Simulation summary

ZrAs (Fm-3m) | a learned potential, on a structure that the potential relaxed and DFT didn't | MLIP-relaxed volume (no DFT relaxation) 19.91 A^3/atom | MLIP formation energy (MLIP-relaxed structure, no DFT relaxation) -1.230 eV per atom | ΔE_MLIP vs. competing phases (MLIP-relaxed, not DFT-relaxed) 70 meV/atom [measured: ZrAs (P63/mmc): volume = 20.16 Å³/atom (diffraction)]
Sr23MnZr4O32 (Amm2) | a learned potential, on a structure that the potential relaxed and DFT didn't | MLIP-relaxed volume (no DFT relaxation) 17.00 A^3/atom | MLIP formation energy (MLIP-relaxed structure, no DFT relaxation) -3.205 eV per atom | ΔE_MLIP vs. competing phases (MLIP-relaxed, not DFT-relaxed) 39 meV/atom
Sc17Ru9Hg9 (Cm) | a learned potential, on a structure that the potential relaxed and DFT didn't | MLIP-relaxed volume (no DFT relaxation) 18.80 A^3/atom | MLIP formation energy (MLIP-relaxed structure, no DFT relaxation) -0.580 eV per atom | ΔE_MLIP vs. competing phases (MLIP-relaxed, not DFT-relaxed) 48 meV/atom
Sr23Zr4GeO32 (Cm) | a learned potential, on a structure that the potential relaxed and DFT didn't | MLIP-relaxed volume (no DFT relaxation) 17.20 A^3/atom | MLIP formation energy (MLIP-relaxed structure, no DFT relaxation) -3.185 eV per atom | ΔE_MLIP vs. competing phases (MLIP-relaxed, not DFT-relaxed) 56 meV/atom